First-principles data

Formula & Space group & System & Method & Volume per atom [Å3/atom] & measured \\
\hline
B1 NaH & - & - & r2SCAN+D3(BJ)-ATM & 13.4 & volume 14.53 Å³/atom (diffraction) \\
ZrGe$_2$SiO$_8$ & Imm2, no. 44 & under 4 GPa pressure & PET-OMat-S (machine-learned potential) & 10.0 & - \\
PtRu & R$\bar{3}$m, no. 166 & - & DFT-PBEsol & 14.2 & - \\
TaNbCN & P3m1 & - & PET-OMat-S (machine-learned potential) & 11.5 & - \\
ordered InP$_{0.5}$As$_{0.25}$Sb$_{0.25}$ & P$\bar{4}$m2, no. 115 & (001) in-plane biaxial strain of +1.5% & GFN1-xTB (tight binding) & 28.9 & - \\
Co$_{13}$Nd$_3$B$_2$ & P6/mmm, no. 191 & - & DFT-PBE & 13.3 & volume 13.35 Å³/atom (diffraction) \\
MgZn & Pmma & - & CHGNet 0.3.0 (machine-learned potential) & 18.0 & - \\
Hf2ZrTiO8 & Pmm2 & - & SevenNet-l3i5 (machine-learned potential) & 11.1 & - \\
Na4SnO4 & P-1 & -2% uniaxial strain along [001] & DFT-PBE & 15.5 & unstrained Na4SnO4 (P-1): volume 15.05 Å³/atom (293 K, diffraction) \\
GeBi$_2$Te$_4$ & I$\bar{4}$m2, no. 119 & - & SevenNet-0 (machine-learned potential) & 34.5 & GeBi2Te4 (R-3m): volume 29.61 Å³/atom (diffraction) \\
In2GaTe4 & P3m1 & - & r2SCAN+D3(BJ) & 33.6 & - \\
ordered Mg$_{0.2}$Cd$_{0.8}$Se & I$\bar{4}$m2, no. 119 & uniaxially strained by +2% along [110] & DFT-PBEsol & 27.9 & - \\
PdRh & P4/mmm, no. 123 & - & DFT-PBEsol & 14.0 & - \\
Al$_4$Ga$_3$P$_2$As$_5$ & Cm, no. 8 & - & PET-OMat-S (machine-learned potential) & 22.8 & - \\
CoFeB$_2$ & I$\bar{4}$m2, no. 119 & - & PET-OMat-S (machine-learned potential) & 7.9 & - \\
TlPt$_5$Si & P4/mmm, no. 123 & - & SevenNet-0 (machine-learned potential) & 16.7 & - \\